Computed values

DFT (LDA) gives Cd substituting for Mn in Heusler MnCo2Si (Fm-3m) (25% Cd) a mean density of states in a window of roughly ±0.4 eV centred on EF of 0.555 states/eV per atom, a spin polarization near the Fermi level of 24.90 %, a net magnetic moment of the simulation cell (spin only) of 15 μ_B and a maximum site-projected spin moment of 2.670 μ_B.
DFT-r2SCAN gives ordered Ba0.25Ca0.75ZnSn (C2/m) a mean density of states in a window of roughly ±0.4 eV centred on EF of 0.214 states/eV per atom.
DFT-r2SCAN gives Cr substituting for Te (4-fold site) in Ga2Te5 (I4/m) (1 in 20) an a-axis length of 8.108 Å, a c lattice constant of 6.911 Å, an average of the 4 shortest interatomic distances from the doping site of 2.816 Å and a relative change in mean atomic volume of -0.993 %.
EAM (force field) gives the (110) face of AgCu3 (P4/mmm) (9.5 Å thin film) a surface energy γ of 1.2 J/m2.
DFT-r2SCAN gives Sn_{Nb} in ordered Ta0.5Nb0.5C (P-6m2) (1 out of 8) (remark: doubtful) a mean density of states in a window of roughly ±0.4 eV centred on EF of 0.334 states/eV per atom.
DFT-HSE06 predicts that the (110) surface of Y5Au4Al (P4/mmm) (10.1 Å film) has a calculated Eg of 0.0 eV.
DFT-r2SCAN gives a (110) slab of SnAu (≈15 Å thick, Sn → Bi substitution at the outermost Sn sites) a mean density of states in a window of roughly ±0.2 eV centred on EF of 0.383 states/eV per atom.
SCAN+rVV10 predicts that ordered Sr0.25Ca0.75HfSb2 (R-3m) (remark: doubtful: it includes the strain energy of another functional's geometry) has a formation energy per atom of -0.8 eV/atom.
v2-sregTM predicts that the (110) surface of ZrTiAg (I4mm) (8.7 Å film) has a WF of 3.9 eV.
HSE12s predicts that neutral In_{Ga} in In4Ga2P3As3 (P-4m2) (periodic cell with 24 atoms) has a calculated maximum gap around the Fermi energy of 1.175 eV and a calculated energy gap between occupied and unoccupied states of 1.175 eV.
DFT (LDA) gives K3InBr4 (I4/mmm) (remark: doubtful: it includes the strain energy of another functional's geometry) a formation energy per atom of -1.7 eV/atom.
Experimentally, CaGeO3 (Pnma) has a volume of 10.32 Å³/atom (diffraction). rigid-ion Morse (force field) predicts that CaGeO3 (I4/mcm) has a V/N of 10 Å^3/atom.
optB88-vdW gives the (100) face of In2Ga2BAs5 (I-4m2) (7.9 Å thin film) an E_vac − E_CBM of 4.3 eV.
MACE-MPA-0 (machine-learned potential) predicts that Ti2TaMn (P4/mmm) has a V/N of 15 Å^3/atom.
DFT-PBEsol gives the (100) face of MgAuZn2 (I-4m2) (6.1 Å thin film) a surface energy γ of 1.1 J/m2.
PBEsol+D3(BJ) gives Al_{Hg} (site 2 of 2) in ordered Hg0.4Zn0.6Se0.8Te0.2 (Cm) (1 out of 6) (remark: doubtful: it includes the strain energy of another functional's geometry) a substitution energy of -0.8 eV.
optPBE-vdW gives ScHfP2 (R-3m) (remark: doubtful: it includes the strain energy of another functional's geometry) a formation energy per atom of -1.4 eV/atom.
MACE-MPA-0+D3(BJ) (machine-learned potential) gives a neutral Cd interstitial in Cd4Se3Te (P3m1) (48-atom cell, from the pure elements) a formation energy E_f of 1.3 eV.
DFT-PBEsol gives neutral V_{O} (site 5 of 7) in MgZn6O7 (R3m) (42-atom cell, μi = μi(pure element)) a formation energy E_f of 3.8 eV.
BEEF-vdW gives P_{C} (next to 4 Si) in WSi2C3 (P3m1) (1 out of 12) a mean density of states in a window of roughly ±0.4 eV centred on EF of 0.322 states/eV per atom.
TM gives neutral V_{Ge} in PdGeS (Pca21) (24-atom cell, μi = μi(pure element)) (remark: doubtful: it includes the strain energy of another functional's geometry) a formation energy E_f of 3.3 eV.
DFT-r2SCAN gives Nb_{Ti} in delta′-Ti2N (I41/amd) (12.5% Nb-doped) an a-axis length of 4.154 Å, a c lattice constant of 8.845 Å, an average of the 3 shortest interatomic distances from the doping site of 2.150 Å and a relative change in mean atomic volume of 1.122 %.
DFT-r2SCAN predicts that Ca_{Mg} in MgZr9In2 (P4/mmm) (1 out of 4) has a substitution energy of 1.8 eV.
HSE06+D3 predicts that a freestanding sheet of InSb5Te9 (Cm) (N = 2 layers) has a cleavage energy Ecl of 0.3 J/m2.